1. Mn5Ta4Ti in P4/mmm, No. 123: PET-OMat-S (machine-learned potential) lowest q = 0 optical phonon frequency ν_opt (minus sign if imaginary) 48.63 1/cm
2. CuF6Rh in C2/m, No. 12, C2/m ordering, 100% unlike pairs: rVV10 average volume per atom 12.8 A^3/atom
3. Sn2PtS4Se2 in C2/m: HSE06+D3(BJ) theoretical direct band gap 1.914 eV
4. H3LiO2 in C2/m, No. 12, -1.5% (001) biaxial strain: r²SCAN+D3(BJ) (remark: doubtful) hole effective mass (harmonic mean over directions) 3.098 m₀
5. tetragonal InTe, -1.6% (100) biaxial strain: r²SCAN average volume per atom 32.7 A^3/atom [observed: unstrained InTe (Fm-3m): volume 29.22 Å³/atom (diffraction)]
6. Co4Fe3Ge2 in P-3m1, No. 164: SevenNet-l3i5 (machine-learned potential) average volume per atom 11.6 A^3/atom
7. CoGaNi2 in P4/mmm, No. 123: HISS average DOS within approximately ±0.2 eV of the Fermi level 0.311 states/eV per atom, near-EF spin polarization -12.87 %, largest local magnetic moment (spin contribution) 1.933 μB
8. Mn2CoGe in P4/mmm: BEEF-vdW average volume per atom 12.2 A^3/atom
9. CdF6Pt in P-31c, No. 163: r²SCAN+rVV10 average electron effective mass 1.61 m₀
10. As3CdCsO6 in R3, No. 146: MACE-MPA-0 (machine-learned potential) elastic stiffness coefficient c44 9.14 GPa, Poisson's ratio from the Hill-averaged bulk and shear moduli 0.315, longitudinal wave speed cL in a polycrystal 2.862 km/s, polycrystalline shear wave velocity 1.486 km/s, θD^el 177.5 K
11. MnTe2 in Cmce, No. 64, -0.8% (001) biaxial strain: LDA magnetization M 0.73 μB/atom
12. O4SiZn2-V, +1.5% (001) biaxial strain: HLE16 theoretical bandgap 3.70 eV [observed: unstrained O4SiZn2 (willemite, R-3): band gap 5.4 eV]
13. InAl4P4Sb in R3m, +3% biaxial strain in the (0001) plane: AM05 theoretical bandgap 0.58 eV
14. Fe2Pd5 in C2/c, -2.4% uniaxial strain along [010]: MACE-MPA-0 (machine-learned potential) energy relative to the unstrained structure 4.119 meV/atom, stress along the uniaxial loading direction (positive for tension) -3.665 GPa
15. I2La2Pb in R-3m, No. 166: rev-vdW-DF2 lowest q = 0 optical phonon frequency ν_opt (minus sign if imaginary) 53.25 1/cm, strong-absorption edge at α = 10 × 10⁴ cm⁻¹ 0.545 eV, optical reflectivity at a wavelength of 589 nm 28.34 %, n(589 nm) 2.531, optical extinction coefficient at a wavelength of 589 nm 1.288, n(193 nm) 1.093
16. CuK2 in P6/mmm, No. 191: LDA theoretical bandgap 0.00 eV
17. Hf4In5Zn in P4/mmm, No. 123: HSE06 average volume per atom 21.3 A^3/atom
18. MnPd2 in Fmmm, No. 69: r²SCAN average DOS within approximately ±0.4 eV of the Fermi level 0.388 states/eV per atom, largest local magnetic moment (spin contribution) 4.078 μB [observed: MnPd2 (orthorhombic, Pnma): ordered moment 4 μB (powder, for Mn, sample with 32 at% Mn, neutron diffraction)]
19. ullmannite-type BiIrSe, -0.8% uniaxial deformation along [111]: HSE06 theoretical direct band gap 1.643 eV, energy relative to the unstrained structure 0.813 meV/atom, stress along the uniaxial loading direction (positive for tension) -1.484 GPa
20. O7SrTi3 in P21/m, No. 11, +2% uniaxial deformation along [100]: PBEsol average volume per atom 12.2 A^3/atom
21. Sc3PtMn2 in P4/mmm: optB88-vdW+SOC magnetization M 0.83 μB/atom
22. Cr3Mn in Cmcm, No. 63: r²SCAN (remark: doubtful: it includes the strain energy of another functional's geometry) formation enthalpy 0.34 eV/atom
23. 1T-HfSe2 in P-3m1: HSE06+D3 theoretical direct band gap 2.238 eV, hole effective mass (harmonic mean over directions) 0.262 m₀ [observed: smallest direct gap 2.02 eV (1T, reflectivity)]
24. KPSn in P63mc, No. 186: PET-MAD-S 1.6 (machine-learned potential) bulk modulus B 31 GPa
25. F5Pb2Tl in I4/mmm, No. 139, lattice fixed to that of CsPb2F5: r²SCAN+rVV10 elastic stiffness coefficient c33 29.14 GPa, elastic stiffness coefficient c44 9.17 GPa, Poisson's ratio from the Hill-averaged bulk and shear moduli 0.271
26. GaGd4Hg2Pt in Pmmm, No. 47, -1.5% uniaxial deformation along [010]: SevenNet-l3i5 (machine-learned potential) average volume per atom 24.9 A^3/atom
27. HgPbSe2 in P-4m2, No. 115: r²SCAN average volume per atom 34.5 A^3/atom
28. Cu3AlTe4 in I-42m, +1% uniaxial strain along [001]: r²SCAN a-axis length 5.882 Å, unit-cell edge length c 12.11 Å, ρ 5.769 g/cc, average distance from each atom to its closest neighbor 2.560 Å, d_min(Te–first shell) 2.548 Å, maximum distance from Te to its first-shell neighbors 2.634 Å
29. N5Zr4 in I4/m, No. 87: r²SCAN average volume per atom 13.1 A^3/atom
30. Ge3Ni5Pt3Si5 in Cm, No. 8: PET-OMat-S (machine-learned potential) (remark: without LO-TO splitting) maximum zone-center phonon frequency (no LO-TO splitting) 388 1/cm
31. Hf4Nb3C6 in R-3m: PBEsol average volume per atom 13.4 A^3/atom
32. Si3Sn4 in R3m, No. 160, +2% (0001) biaxial strain: r²SCAN average volume per atom 29.2 A^3/atom